DFT (r2SCAN) run on Sn3GeTe4 (P2/c), +3% uniaxial strain along [001] finished: cell volume per atom = 31.7 Å³/atom
MACE-MPA-0 (machine-learned potential) run on Al2OTi6 (P-3m1, No. 164) finished: formation energy per atom = -0.89 eV atom⁻¹
DFT-PBEsol run on VWS3Se (P3m1) finished: net spin moment = 0.13 μB per atom
r²SCAN+D3(BJ) run on C6N6O3 (P2_1, No. 4), at 2 GPa finished: a-axis lattice constant = 5.464 Å, lattice parameter b = 7.498 Å, c-axis length = 8.714 Å, D_calc = 1.986 g/cm3, average nearest-neighbor distance = 1.255 Å, shortest N–neighbor distance in the first coordination shell = 1.151 Å [measured: C6N6O3 (P21): a = 6.093, b = 7.504, c = 9.297 Å (293 K, on the paper's own axes)]